Computed values

Formula & Symmetry & Case & Functional & Remark & Result & experiment \\
\hline
ordered In0.5Ga0.5Bi & I-42d & (110) surface plane, 6.9 Å thick film & DFT (LDA) & - & ionisation energy 4.37 eV & - \\
Ga4Mg2Y & C2/c & - & DFT-PBEsol & without LO-TO splitting & maximum zone-center phonon frequency (no LO-TO splitting) 279 cm⁻¹ & - \\
Hf5C4N & - & (100) film, about 11 Å thick ({310} on the underlying cubic axes) & DFT-PBEsol & - & D(E) averaged from about 0.2 eV below to about 0.2 eV above E_F 0.138 states/eV per atom & - \\
Hf3S7TeZr & Pm & neutral H_i, 24-atom cell, chemical potentials of the pure elements & rVV10 & - & E_form 0.81 eV & - \\
FeRh4 & I4/mmm & - & DFT (r2SCAN) & not the ground state & a-axis length 2.696 Å; c-axis lattice parameter 18.60 Å & - \\
Fe3Mn & P4/mmm & (110) surface plane, 7.8 Å thick film & MACE-MPA-0 (machine-learned potential) & - & γ_surf 2.45 J/m2 & - \\
Ba2LaO3 & - & (001)-oriented slab, ≈12-Å-thick layer, indices in the ordered crystal's lattice basis & hybrid DFT (HSE06) & doubtful & electron work function 2.73 eV & - \\
C2Hf2N3Ti3 & C2 & O_C (next to 2 Hf and 4 Ti), site fraction 1/10 & DFT-PBEsol & - & D(E) averaged from about 0.4 eV below to about 0.4 eV above E_F 0.349 states/eV per atom & - \\
Al4RhRu3 & P4/mmm & (110) surface plane, 6.3 Å thick film & DFT-PBEsol & - & electron work function 4.80 eV & - \\
PdCu & R-3m & - & hybrid DFT (HSE06) & doubtful: it includes the strain energy of another functional's geometry & heat of formation -0.17 eV/atom & PdCu (Pm-3m): formation enthalpy -25.3 kJ/mol \\
ScZr2Ni2 & P4/mbm & (100) surface, 14.5 Å film & r²SCAN+rVV10 & - & calculated band gap 0.00 eV & - \\
Ba4InO & - & (001) film, about 9 Å thick (on the ordered crystal's own axes), with Sr for the outermost Ba & mBEEF & - & electron work function 2.37 eV & - \\
Au2Pt & I4/mmm & Ni_Pt, site fraction 1/9 & DFT-PBEsol & - & D(E) averaged from about 0.4 eV below to about 0.4 eV above E_F 0.571 states/eV per atom & - \\
MgCd3Ta2Pd18 & I4mm & - & hybrid DFT (HSE06) & - & D(E) averaged from about 0.4 eV below to about 0.4 eV above E_F 0.416 states/eV per atom & - \\
C2FeY2 & C2/m & - & DFT (r2SCAN) & doubtful & heat of formation -0.37 eV/atom & - \\
Ir2RhVY2 & C2/m & - & DFT (LDA) & doubtful: it includes the strain energy of another functional's geometry & alloy formation enthalpy from the R-3m parent compounds Y2VIr3 and Y2VRh3 -5.340 meV/atom & - \\
BeO & F-43m & (110) surface, 5.4 Å film & DFT (LDA) & - & conduction band minimum below the vacuum level 1.82 eV & BeO (P63mc): electron affinity 1.5 eV \\
Ge2SbSe3 & P21/m & - & r²SCAN+rVV10 & - & a-axis length 7.899 Å; unit cell dimension b 3.707 Å; c-axis lattice parameter 10.62 Å; theoretical density 5.384 g/cm³; average nearest-neighbor distance ⟨d_NN⟩ 2.534 Å; conventional unit cell angle β 90.05 deg & - \\
MoS7Se3W4 & Cm & - & rVV10 & doubtful & CBM effective mass 0.63 m0 & - \\
YIr2B2 & Fddd & (010) surface, 4.6 Å film & DFT (r2SCAN) & - & electron work function 4.53 eV & - \\
C2Ge5PSi6Sn2 & P1 & near configuration & DFT (r2SCAN) & - & d_min(P–P) 3.597 Å & - \\
CaLa3Se4 & Cmmm & - & HISS & - & D(E) averaged from about 0.4 eV below to about 0.4 eV above E_F 0.395 states/eV per atom & - \\
AuLaSi & P63mc & neutral Au_Si, 24-atom cell, chemical potentials of the pure elements & DFT-PBEsol & - & E_form 0.63 eV & - \\
HfTi3Se8 & P1 & - & DFT-PBEsol & - & heat of formation -1.00 eV/atom & - \\